Calculated properties

According to LDA, Fe9CoPd2 (space group P4/mmm) (+1.5% biaxial strain in the (001) plane, other dimensions held) has a calculated band gap of 0.00 eV.

According to PBEsol, an ultrathin sheet of HfS3SeSn (uniaxial strain of +2% parallel to the shortest primitive vector) has an ionization energy of 6.26 eV.

At the MACE-MPA-0 (machine-learned potential) level, CoFePdPt (space group Pmmm) shows a lowest optical phonon at the zone centre (negative if imaginary) of 106.6 cm⁻¹.

At the r2SCAN level, Ba2SnTiO6 (space group P4/mmm) (started as P4/mmm) shows an energy of formation of -2.93 eV/atom.

According to revPBE, CaKNbO6Pb (space group F-43m) (remark: doubtful) has a hole mass (harmonic mean over directions) of 1.532 m_e.

According to LDA, Sc8AlInN10 (space group P2/m) (+1.5% biaxial strain in the (001) plane) has a mean in-plane stress, positive in tension of 7.354 GPa.

According to LDA, Cd3HgTe6Zn2 (space group Cm) (remark: doubtful: it includes the strain energy of another functional's geometry) has an energy of formation of -0.30 eV/atom.

At the LDA (VWN) level, ZrTiO4 (space group R-3m) shows a calculated smallest direct gap of 1.792 eV. In experiments on ZrTiO4 (alloy, Pbcn), the band gap is 3.65 eV (diffuse reflectance at room temperature).